* ZrTiN₂ in P6̄m2: LAK density of states within about 0.2 eV of the Fermi level 0.497 states/eV per atom, mean Fermi velocity 3.021 10⁵ m/s, spin polarisation near the Fermi level 27.58 %, largest spin moment on one atom 0.538 μB
* Li₂TaNbO₆ in C2, (100) biaxial strain, ε = +2%: PBEsol (remark: doubtful) hole mass (harmonic mean over directions) 1.520 m_e
* InTe (indium monotelluride) in P6₃/mmc: PBE+D3(BJ) lowest optical phonon at the zone centre (negative if imaginary) 17.39 cm⁻¹
* GaP (gallium phosphide) in P6₃/mmc: rev-vdW-DF2 volume 24.7 Å³/atom; vs experiment: GaP (F-43m): volume 20.24 Å³/atom (diffraction)
* CdO (cadmium oxide) in Fm3̄m: PET-OMat-S (machine-learned potential) shear modulus (Hill average) 42.27 GPa, Young's modulus (Hill average) 113.8 GPa, elastic constant C11 174.8 GPa, elastic constant C12 96.50 GPa, elastic constant C44 44.48 GPa, Poisson's ratio (Hill average) 0.345
* Nb2WMo3 in Cmm2, -3% biaxial strain in the (001) plane: SevenNet-l3i5 (machine-learned potential) volume 16.3 Å³/atom
* GaBP2 in P-4m2: PBE calculated band gap 0.32 eV
* Sn₃Ge₂SiN₈ in Pm: revTPSS (remark: doubtful) hole mass (harmonic mean over directions) 1.621 m_e
* TiW in P2₁/m, (001) biaxial strain, ε = +1%: PBEsol (remark: without LO-TO splitting) top optical phonon 265 cm-1
* HfZrN₂ in P6̄m2, uniaxial strain ∥ [11̄00]: -0.8%: PBEsol calculated band gap 0.00 eV
* V₃S₄ (trivanadium tetrasulfide) in P6₃/m, +1.6% strain along [112̄0], no Poisson relaxation: WC density of states within about 0.4 eV of the Fermi level 0.590 states/eV per atom
* Cu₂Zn in I4/mmm: r2SCAN density of states within about 0.2 eV of the Fermi level 0.288 states/eV per atom, mean Fermi velocity 10.71 10⁵ m/s
* CoBi₂GeO₆ in R3, (0001) biaxial strain, ε = -2.25%: PET-OMat-S (machine-learned potential) energy relative to the unstrained cell 11.69 meV/atom, mean in-plane stress, positive in tension -6.646 GPa
* SiGe in P3m1, (0001) biaxial strain, ε = +1.6%: Tersoff (force field) energy relative to the unstrained cell 6.628 meV/atom, mean in-plane stress, positive in tension 3.046 GPa
* CsLiI₂ in P3̄m1: PBE energy of formation -1.39 eV/atom
* La2Ni2GaAs in Imm2, +1.5% biaxial strain in the (001) plane: PBEsol lattice constant a 4.149 Å, lattice constant b 4.184 Å, lattice constant c 14.25 Å, density 7.247 g/cm³, mean distance to the nearest neighbour 2.623 Å, shortest distance from Ga to its first shell of neighbours 2.402 Å